Computed values

MgCd4Se2Te3 (I-4m2) was studied in PET-MAD-S 1.6 (machine-learned potential), where its C44 equals 20.02 GPa, its Hill-averaged Poisson ratio equals 0.349, its polycrystalline longitudinal elastic wave velocity v_l equals 3.360 km s⁻¹, its isotropic aggregate V_S equals 1.616 km s⁻¹ and its Debye temperature Θ_D from the average sound velocity equals 170.5 K. Within GGA-PBEsol, Nb4AsP3 (C2) (+2.25% biaxial strain in the (010) plane) is found to have a unit-cell parameter a of 4.844 angstrom, a b lattice parameter of 11.14 angstrom, a unit-cell edge length c of 4.844 angstrom, a crystal density of 6.856 g/cc, an average nearest-neighbor distance of 2.544 angstrom and a minimum distance from P to its nearest neighbors of 2.521 angstrom. Within GGA-PBE, RuFe2Pt (P4/mmm) is found to have a density of states within about 0.4 eV of the Fermi energy of 0.979 states/eV per atom and a maximum spin magnetic moment on a single atom of 2.580 μ_B. TaHf2C3 (P-3m1) was studied in PET-MAD-S 1.6 (machine-learned potential) (remark: without LO-TO splitting), where its ω_max(Γ) equals 630 cm^-1. Within GGA-PBEsol, Nb4TiN5 (I4/mmm) (remark: doubtful: it includes the strain energy of another functional's geometry) is found to have a formation energy from the elements of -1.55 eV per atom. delta2-MoN (ε_biax = -1% in the (0001) plane) was studied in GGA-PBEsol, where its cell volume per atom equals 9.7 Å³/atom. Experimentally, unstrained MoN (P63mc) has a volume of 10.01 Å³/atom (diffraction). La7Ir3 (P63mc) was studied in GGA-PBE, where its formation energy from the elements equals -0.57 eV per atom. β-quartz SiO2 (pressurized to 5 GPa) was studied in GGA-PBE, where its cell volume per atom equals 13.7 Å³/atom. In experiments on SiO2 (P6222) at ambient pressure, the volume is 13.23 Å³/atom (diffraction). cubic LaAlO3 (Pm-3m) (+1% biaxial strain in the (001) plane) was studied in GGA-PBEsol, where its calculated smallest direct gap equals 3.418 eV. Experiment gives unstrained LaAlO3 (R-3c) a band gap of 5.6 eV (single crystal, optical measurement). Al2O3 (R3m) (ε_biax = +1.5% in the (0001) plane) was studied in SevenNet-l3i5 (machine-learned potential), where its cell volume per atom equals 9.5 Å³/atom. When unstrained Al2O3 (R-3c) is measured, the volume is 8.47 Å³/atom (diffraction). Within vdW-DF-C09, B2 IrAl (Pm-3m) (pressurized to 6 GPa) (remark: doubtful) is found to have a density of states within about 0.2 eV of the Fermi energy of 0.262 states/eV per atom and an avg. Fermi velocity v_F of 4.653 10⁵ m/s. Within GGA-PBE, RuNiAl4 (I4/mmm) ((001) biaxial strain, ε_∥ = -1.5%, ε_⊥ = 0) is found to have a density of states within about 0.2 eV of the Fermi energy of 0.440 states/eV per atom. Within GGA-PBE, ScAl5WO12 (P1) is found to have a cell volume per atom of 9.8 Å³/atom. Within PBEsol+D3(BJ), rhombohedral Bi2Se3 (R-3m) (+0.8% biaxial strain in the (0001) plane) is found to have a total energy per atom referenced to zero strain of 0.876 meV/atom and an avg. in-plane stress (+ = tension) of 0.683 GPa. Ru3CoNi4 (P2/m) was studied in GGA-PBEsol, where its unit-cell parameter a equals 4.425 angstrom, its b lattice parameter equals 2.527 angstrom, its unit-cell edge length c equals 8.409 angstrom, its crystal density equals 10.69 g/cc, its average nearest-neighbor distance equals 2.513 angstrom and its conventional-cell β equals 99.50 °. cubic Laves phase Al2La (Fd-3m) was studied in r²SCAN, where its crystal density equals 4.777 g/cc, its average nearest-neighbor distance equals 3.038 angstrom, its unit-cell parameter a equals 8.125 angstrom and its average Al-site bond length (6 nearest neighbors) equals 2.873 angstrom. Measurements on it find a density of 4.74 g/cm³ (X-ray density) and a = 8.16 Å (C15 (Cu2Mg type)). ordered AlTe0.5Se0.5 (R3m) was studied in SevenNet-l3i5+D3(BJ) (machine-learned potential), where its cell volume per atom equals 28.5 Å³/atom. Within rev-vdW-DF2, a two-dimensional (2D) nanosheet of PbO (+0.5% uniaxial strain along the shortest lattice vector) is found to have a total energy per atom referenced to zero strain of 0.139 meV/atom and an in-plane uniaxial stress (+ tensile, − compressive) of 0.257 N/m. Within GGA-PBEsol, LuCo3Ag2 (P6/mmm) is found to have a density of states within about 0.2 eV of the Fermi energy of 0.869 states/eV per atom, a spin polarization near the Fermi level of -55.15 % and a maximum spin magnetic moment on a single atom of 1.502 μ_B. Within vdW-DF-C09, LiFeN (P63mc) (uniaxial strain ∥ [0001]: +1.5%, transverse dimensions constant) is found to have a lowest zone-center optical phonon frequency (negative if imaginary) of 51.40 cm^-1. Within GGA-PBEsol, EuGaAl3 (I-4m2) (ε_biax = -1% in the (001) plane) is found to have a cell volume per atom of 20.1 Å³/atom. Within GGA-PBE, Pb5Hf4ZrO15 (Cmm2) (ε_biax = -1% in the (001) plane) is found to have a total energy per atom referenced to zero strain of 2.249 meV/atom and an avg. in-plane stress (+ = tension) of -2.307 GPa. Within GGA-PBE, Cu2InScO4 (P2/m) is found to have a cell volume per atom of 13.8 Å³/atom. Within r²SCAN, cubic Rb2SiF6 (Fm-3m) (+1% uniaxial strain along [001]) is found to have a cell volume per atom of 16.5 Å³/atom.